At the r2SCAN level, 211 MAX phase Nb<sub>2</sub>AlC shows an average DOS within approximately ±0.2 eV of the Fermi level of 0.370 states/eV per atom.
At the revPBE level, the (11-20) surface of LaLuO<sub>3</sub> (lanthanum lutetium oxide) in #156 (film thickness 7.5 Å) shows an electron affinity χ of 0.51 eV.
At the r2SCAN level, neutral antisite titanium on the silicon sublattice in TiSiO<sub>4</sub> (titanium orthosilicate) in #65 (24-atom supercell, referenced to the pure elements) (remark: doubtful: it includes the strain energy of another functional's geometry) shows an energy of formation of -1.15 eV.
At the EAM (force field) level, FeCo<sub>2</sub>Ni in #119 shows a wavenumber of the lowest-lying optical phonon at the Brillouin zone centre (negative if imaginary) of 190.2 cm^-1.
At the r2SCAN level, wurtzite magnesium telluride(11-20) surface (film thickness 6.9 Å) shows a surface energy of 0.38 J/m2.
According to PBEsol, L10 CoNi has an average DOS within approximately ±0.2 eV of the Fermi level of 1.086 states/eV per atom, a ⟨v<sub>F</sub>⟩ of 3.414 10⁵ m/s, a spin polarisation near the Fermi level of -73.92 % and a maximum site-projected spin moment of 1.765 μ_B. Experiment gives CoNi (Fm-3m) an ordered moment of 1.8 μB (for Co, neutron diffraction).
According to r2SCAN, PtPdGeSi(010) surface in #11 (film thickness 3.6 Å) (remark: doubtful: it includes the strain energy of another functional's geometry) has a surface energy of 1.04 J/m2.
At the PBEsol level, ordered Cd<sub>0.2</sub>Zn<sub>0.8</sub>S<sub>0.8</sub>Se<sub>0.2</sub>(11-20) surface in #160 (film thickness 3.9 Å) shows a computed VBM–CBM gap of 2.51 eV.
At the PBEsol level, Sc<sub>5</sub>GaN<sub>6</sub> in #189 shows a bulk elastic modulus of 173 GPa.
According to r2SCAN, cubic double perovskite BYNO has a computed VBM–CBM gap of 3.52 eV. In experiments on it, the band gap is 3.8 eV (powder, diffuse reflectance).
According to MEAM (force field), cubic aluminum nitride(110) surface in #216 (film thickness 14.0 Å) has a surface energy of 1.80 J/m2.
At the PET-OMAD-S (machine-learned potential) level, TiAgAl<sub>2</sub> in #123 shows a wavenumber of the lowest-lying optical phonon at the Brillouin zone centre (negative if imaginary) of 93.09 cm^-1.
At the SevenNet-0 (machine-learned potential) level, RuPdGe<sub>2</sub> in #4 (remark: without LO-TO splitting) shows a highest Γ-point phonon frequency of 245 cm^-1.
According to MACE-MPA-0 (machine-learned potential), S substituting for Bi in Ca3TiCBi2 in P-6m2 (1 in 8) has a substitution energy of -1.41 eV.
According to r2SCAN, ordered Sc<sub>0.5</sub>Al<sub>0.5</sub>N in #123 has a volume of 10.0 A^3/atom.
At the r2SCAN level, a 2D sheet of GeSb<sub>2</sub>Te<sub>4</sub> (GST124) in #160 (number of layers: 1) (remark: doubtful) shows an ionization energy of 4.68 eV.
At the PBE+D3(BJ) level, Al<sub>2</sub>O<sub>3</sub> (alumina) in #148 shows a computed min. direct gap of 5.725 eV. Experimentally, Al2O3 (α, R-3c) has a band gap of 8.7 eV (single crystal).
At the r2SCAN level, an indium atom occupying a tin lattice site (site 2 of 3) in ordered GeSn<sub>1.5</sub>Si<sub>0.5</sub>N<sub>4</sub> in #6 (sublattice concentration 1/6) shows a computed largest spacing between adjacent energy levels near the Fermi level of 1.225 eV and a computed gap between the highest occupied and lowest unoccupied levels of 0.000 eV.
At the PBE+D3(BJ) level, a 2D sheet of ordered SnS<sub>1.25</sub>Se<sub>0.75</sub> in #156 (number of layers: 1) (remark: doubtful) shows an ionization energy of 6.12 eV.
According to rVV10, molysite (ferric chloride) (remark: not the ground state) has an a of 6.112 Å, a lattice parameter c of 17.21 Å, a mass density of 2.902 g/cm³, a nearest-neighbor distance averaged over all atoms of 2.405 Å and a mean interlayer distance of 5.737 Å. When it is measured, a = 6.06, c = 17.41 Å (298 K) and the density is 2.9 g/cm³ (hexagonal, 298 K).
According to PBE+D3(BJ), a sheet of Al2SeS in P3m1 (4 layers) (remark: doubtful) has an ionization energy of 5.59 eV.
At the BLYP level, Ti<sub>3</sub>Se<sub>4</sub> in #176 shows an average DOS within approximately ±0.4 eV of the Fermi level of 0.606 states/eV per atom.
At the PBE level, GaAl<sub>2</sub>SbAs<sub>2</sub>(100) surface in #119 (film thickness 6.3 Å) shows a surface energy of 0.62 J/m2.
According to PBE, the (11-20) surface of Si2CGe in R3m (3.6 Å film) has a surface energy of 0.77 J/m2.